Simulation summary

[r2SCAN meta-GGA] Au2 Be1 Se4 Si1 in I-42m, #121 (remark: doubtful: the gap is so narrow that the bands may be inverted): hole conductivity effective mass (directional harmonic mean) = 0.128 mₑ
[PET-OMAD-S (machine-learned potential)] Al1 Ga1 Se3 Te1 Zn1 in P1, #1: Hill-averaged shear modulus G_H = 23.96 GPa, aggregate Young's modulus Y (VRH) = 59.53 GPa, max. Γ phonon freq. (computed cell) = 353.0 cm-1, alloy formation enthalpy from the P1 parent compounds ZnAl2Se3Te and ZnGa2Se3Te = 2.169 meV per atom, isotropic Poisson ratio (VRH) = 0.242, polycrystalline longitudinal elastic wave velocity v_l = 3.764 km/s
[HSE06 hybrid DFT] tin cadmium telluride Sn4CdTe5 in I4, #79, constrained to the Sn4GeTe5 lattice: density of states N(E) averaged over approximately E_F ± 0.2 eV = 0.078 states/eV per atom
[DFT (PBEsol)] intermetallic ZrAgAl in P-6m2, #187, uniaxially strained by +0.75% along [0001]: lowest Γ-point phonon frequency excluding acoustic modes (imaginary reported as negative) = 107.2 cm-1
[HSE06 hybrid DFT] MgBi2O6 in P42/mnm, +1% biaxial strain in the (001) plane: calculated smallest direct gap = 1.180 eV, E_strained − E_unstrained = 1.739 meV per atom, average in-plane stress (tensile positive) = 2.214 GPa [measured: unstrained MgBi2O6 (trirutile, P42/mnm): band gap 1.66 eV (powder, UV-Vis diffuse reflectance)]
[r2SCAN meta-GGA] w-BN, +1.5% shear, axes [11-20] and [1-100]: lowest Γ-point phonon frequency excluding acoustic modes (imaginary reported as negative) = 486.5 cm-1
[r2SCAN meta-GGA] hafnium molybdenum niobium nitride HfMo2NbN4 in Pmm2, #25: calculated E_g = 0.0 eV
[optB88-vdW] ThSi2-type YSi2 in I41/amd, +3% biaxial strain in the (110) plane, other dimensions held: density of states N(E) averaged over approximately E_F ± 0.2 eV = 0.359 states/eV per atom, E_strained − E_unstrained = 19.71 meV per atom, average in-plane stress (tensile positive) = 5.061 GPa